Computed values

| Compound | Symmetry | Case | Functional | Remark | Result | experiment |
|---|---|---|---|---|---|---|
| bcc niobium metal | - | +1.5% strain applied along the [001] axis | HSE06 | - | theoretical energy gap 0.00 eV | unstrained Nb (Im-3m): band gap 0 eV (a metal, no gap) |
| InRh₂Fe | P4/mmm, No. 123 | -1.5% strain applied along the [100] axis | r2SCAN+rVV10 | - | volume per atom 14.8 Å³/atom | - |
| CaSr₂BaSe₄ | P2/m, No. 10 | -2% strain applied along the [100] axis | mBEEF | - | volume per atom 31.4 Å³/atom | - |
| SnHgAgCuS₄ | I4̄, No. 82 | - | LDA | - | enthalpy of formation -0.37 eV/atom | - |
| gamma-gallium(II) selenide | - | - | PET-MAD-S 1.6+D3(BJ) (machine-learned potential) | - | volume per atom 24.4 Å³/atom | GaSe (P63/mmc): volume 24.24 Å³/atom (diffraction) |
| SrMgAsO4F | C2/c | - | r2SCAN+D3(BJ)-ATM | - | average electronic part of the relative permittivity 2.784; polarization-averaged long-wavelength refractive index 1.669 | - |
| FeZn₅V₂ | C222, No. 21 | - | r2SCAN | - | lowest optical phonon frequency at Γ (imaginary shown as negative) 72.27 cm-1 | - |
| GaCd₂AgTe₄ | I4̄2m, No. 121 | - | optPBE-vdW | doubtful: the gap is so narrow that the bands may be inverted | conduction-band effective mass 0.03 mₑ | - |
| Zn₄BeSeTe₄ | Imm2, No. 44 | - | PBEsol | - | conduction-band effective mass 0.12 mₑ | - |
| AlTe | Fm-3m | +1.5% uniaxial strain along [001] | PET-OMAD-S (machine-learned potential) | - | lowest optical phonon frequency at Γ (imaginary shown as negative) 126.1 cm-1 | - |
| TiSi₃C₄ | P4̄m2, No. 115 | 16 GPa | MS2 | - | theoretical energy gap 1.23 eV | - |
| ordered GeSe₀.₈Te₀.₂ | I4/mmm, No. 139 | - | r2SCAN+SOC | doubtful: it includes the strain energy of another functional's geometry | enthalpy of formation -0.08 eV/atom | - |